Simulation summary

cassiterite (SnO<sub>2</sub>), rutile-type starting structure / BLYP / volume 13.0 Å³ per atom [experiment: volume = 11.97 Å³/atom (diffraction)]
half-Heusler ZrPdSn / DFT (LDA) / volume 20.4 Å³ per atom [experiment: volume = 21.05 Å³/atom (diffraction)]
Cd<sub>2</sub>SSe [P-4m2, #115] / PET-MAD-S 1.6 (machine-learned potential) / volume 27.0 Å³ per atom
AlB2-type ScB<sub>2</sub> / DFT (LDA) / volume 9.6 Å³ per atom [experiment: volume = 10.08 Å³/atom (diffraction)]